Formula; Case; Theory; Atomic volume [A^3/atom]; experimental value
β-MoSi2; under biaxial strain of +2.4% in the (10-10) plane; DFT (r2SCAN); 13.8; unstrained MoSi2 (I4/mmm): volume = 13.42 Å³/atom (diffraction)